{"compound": "Be4HfTi3Si4", "space_group": "P2/m", "method": "DFT (PBEsol)", "calculated Eg [eV]": 0.00}
{"compound": "FeB-type HfSi", "method": "PET-MAD-S 1.6 (machine-learned potential)", "V/N [Å^3/atom]": 16.9, "measured": "volume = 16.97 Å³/atom (diffraction)"}
{"compound": "MoGeSi", "space_group": "I4mm, no. 107", "system": "(110) biaxial strain, ε = +1.2%", "method": "DFT (PBEsol)", "strain along the (110) plane normal [%]": -0.425}
{"compound": "vanadium niobium nitride VNb2N3", "space_group": "P-6m2, no. 187", "system": "in the VW2N3 lattice", "method": "DFT-LDA", "calculated Eg [eV]": 0.00}
{"compound": "hcp Rb", "space_group": "P63/mmc", "method": "DFT (PBE)", "theoretical density [g/cm³]": 1.553, "⟨dNN⟩ [angstrom]": 5.047, "lattice constant a [angstrom]": 5.065, "unit-cell parameter c [angstrom]": 8.227, "minimum distance from Rb to any other atom [angstrom]": 5.047, "measured": "Rb (bcc, Im-3m): density = 1532 kg/m³ (293 K)"}
{"compound": "Sr-In-Sn-Pb compound Sr2In2SnPb", "space_group": "P3m1, no. 156", "method": "optB88-vdW", "remark": "doubtful: it includes the strain energy of another functional's geometry", "E_form [eV/atom]": -0.48}
{"compound": "vanadium germanide VGe3", "space_group": "Pm-3n, no. 223", "method": "RPBE", "N(E) within ~0.2 eV of EF [states/eV per atom]": 0.554, "spin polarization around the Fermi energy [%]": -34.45, "largest atomic spin magnetic moment [Bohr magnetons]": 1.415}
{"compound": "titanium palladium aluminum arsenide TiPdAlAs", "space_group": "Pmn21, no. 31", "method": "DFT (PBE)", "longest center-to-vertex distance in the As coordination polyhedron [angstrom]": 2.831}